CsTi3Bi5 (P6/mmm) / revPBE, Reuss's bound, as under hydrostatic pressure / incompressibility 13 GPa
α-MoSi2 (I4/mmm) / AM05 / incompressibility 226 GPa; vs measured: bulk modulus 210 GPa
LaB6 (Pm-3m) / AM05 / incompressibility 180 GPa; vs measured: bulk modulus 163.2 GPa (single crystal, 300 K, from measured elastic constants, sound velocity)
zinc-blende InSb (F-43m) / GGA-PBE / incompressibility 37 GPa; vs measured: bulk modulus 47.4 GPa (zincblende)
zinc-blende GaSb / r²SCAN / incompressibility 53 GPa; vs measured: bulk modulus 56.5 GPa
cubic Laves phase LaAl2 (Fd-3m) / HSEsol / incompressibility 74 GPa; vs measured: bulk modulus 69 GPa
Mg7Si4O14(OH)2 (C2) / MS2 / incompressibility 147 GPa; vs measured: Mg1.75SiH0.5O4 (alloy, hydrous wadsleyite, Imma): bulk modulus 153 GPa (single crystal, isothermal, K' fixed at 4, high-pressure X-ray diffraction)
α-Fe2O3 (R-3c) / PBEsol, Reuss's bound at 300 K, on the crystal relaxed again in that / incompressibility 171 GPa; vs measured: bulk modulus 203 GPa (hematite, 298 K)
hcp Tc (P63/mmc) / rev-vdW-DF2 / incompressibility 311 GPa; vs measured: bulk modulus 278 GPa (hcp, polycrystal, 298 K)
triclinic CuWO4 (P-1) / BEEF-vdW, Reuss's bound, as under hydrostatic pressure / incompressibility 38 GPa; vs measured: bulk modulus 139 GPa
alunite (KAl3(SO4)2(OH)6) / BEEF-vdW, Reuss's bound, as under hydrostatic pressure / incompressibility 40 GPa
β-NaBH4 (P4_2/nmc) / GGA-PBEsol / incompressibility 22 GPa; vs measured: bulk modulus 22.2 GPa (tetragonal)
alpha-Al / PBEsol, Reuss's bound at 300 K, on the crystal relaxed again in that / incompressibility 75 GPa; vs measured: bulk modulus 75 GPa (pure, soft)
Ti5Si3 (P6_3/mcm) / rev-vdW-DF2 / incompressibility 143 GPa; vs measured: bulk modulus 140 GPa (single crystal, Hill average of elastic constants measured by resonance)
spinel-type K2Zn(CN)4 / r²SCAN / incompressibility 19 GPa
ReB4 (P63/mmc) / HSEsol / incompressibility 344 GPa
B2 RuAl (Pm-3m) / AM05 / incompressibility 222 GPa; vs measured: bulk modulus 208 GPa
rutile GeO2 (P42/mnm) / PBE0, Reuss's bound, as under hydrostatic pressure / incompressibility 247 GPa; vs measured: bulk modulus 259 GPa (single crystal, ultrasonics)
NaMgF3 (Pnma) / r2SCAN+rVV10 / incompressibility 81 GPa; vs measured: bulk modulus 75.6 GPa (single crystal, Brillouin scattering)
bcc Li / r²SCAN / incompressibility 14 GPa; vs measured: bulk modulus 12.1 GPa
cubic SrTiO3 (Pm-3m) / vdW-DF2 / incompressibility 160 GPa; vs measured: bulk modulus 177 GPa (cubic perovskite, resonant ultrasound spectroscopy)
rock-salt PbTe (Fm-3m), on the r2SCAN+rVV10 structure / AFQMC, under hydrostatic pressure (remark: in a supercell of 8 atoms, carried to the infinite crystal by the RPA) / incompressibility 46 GPa; vs measured: bulk modulus 42.6 GPa (single crystal, 200 K, from single-crystal elastic constants)
InNbO4 (P2/c) / PET-MAD, Reuss's bound at 300 K, on a structure that the potential relaxed and DFT didn't / incompressibility 168 GPa; vs measured: bulk modulus 179 GPa (wolframite)
NaCl-type YbAs / AM05 / incompressibility 63 GPa; vs measured: bulk modulus 85 GPa (295 K, synchrotron powder X-ray diffraction under pressure)